Computed values

| Formula | Symmetry | Method | Average volume per atom [Å³/atom] | measured |
|---|---|---|---|---|
| BiNaRb2Se4 | I-42m | r2SCAN+rVV10 | 32 | - |
| InZnAgTe3 | C2221 | HSE06+D3 | 31 | - |
| InRbTe | P63mc | r2SCAN+rVV10 | 40 | - |
| PuNi3-type Ir3Y | - | r2SCAN meta-GGA | 18 | - |
| Pd4Au3 | Immm | revTPSS | 16 | - |
| Heusler Pd2TiSn | Fm-3m | r2SCAN meta-GGA | 17 | - |
| IrZn4Cd11Te16 | I-42m | r2SCAN+rVV10 | 32 | - |
| beta-GaS | P63/mmc | r2SCAN meta-GGA | 23 | volume = 21.57 Å³/atom (diffraction) |
| Re2C | Pbcn | r2SCAN meta-GGA | 12 | - |
| BaAu2Sb2 | P21/m | r2SCAN meta-GGA | 27 | - |
| cubic ZrBaO3 | - | HSE06 hybrid DFT | 15 | volume = 14.73 Å³/atom (diffraction) |
| BeCd4Se5 | I-4 | r2SCAN meta-GGA | 26 | - |